Computed values

At the HSE03 level, a two-dimensional (2D) nanosheet of scandium indium telluride ScInTe3 [No. 36] (1 layer) shows a computed minimum direct band gap of 1.269 eV. According to DFT-LDA, HfGeO4(010) surface [No. 18] (10.0 Å film) has a computed minimum direct band gap of 2.947 eV. According to DFT (PBEsol), the rubidium copper tantalum selenide Rb2CuTaSe4 [No. 70] has a computed minimum direct band gap of 2.139 eV. According to HSEsol, Pb2SeTe(110) surface [No. 31] (12.6 Å film) (remark: doubtful: the cells may differ in a second way, such as a distortion that only some of them made, so their differences needn't come from the stated change) has a computed minimum direct band gap of 1.119 eV. In the lab, bulk PbSe0.5Te0.5 (alloy, Fm-3m) shows a band gap of 0.3 eV (300 K, optical gap). At the DFT-LDA level, the (11-20) surface of magnesium lead sulfide MgPb3S4 [No. 166] (10.1 Å film) shows a computed minimum direct band gap of 0.490 eV. According to HISS, the (100) surface of Sn2Ge3C [Imm2] (3.9 Å film) has a computed minimum direct band gap of 1.320 eV. At the r2SCAN meta-GGA level, a sheet of Nb2Sn3S7Se3 [Cm] (1 layer) shows a computed minimum direct band gap of 0.352 eV. At the HSE06 hybrid DFT level, the scandium titanium tantalum oxide ScTiTaO6 [No. 102] shows a computed minimum direct band gap of 3.977 eV. At the HSE06 hybrid DFT level, NbMnCoGa [F-43m] (remark: doubtful) shows a computed minimum direct band gap of 1.467 eV. At the vdW-DF2 level, Cd5SSe4(100) surface [No. 82] (14.3 Å film) shows a computed minimum direct band gap of 0.494 eV. At the r2SCAN+SOC level, ZnInAsSe [R3m] shows a computed minimum direct band gap of 0.472 eV. At the DFT (PBEsol) level, HgZn3S3Te(11-20) surface [No. 156] (10.0 Å film) shows a computed minimum direct band gap of 1.081 eV.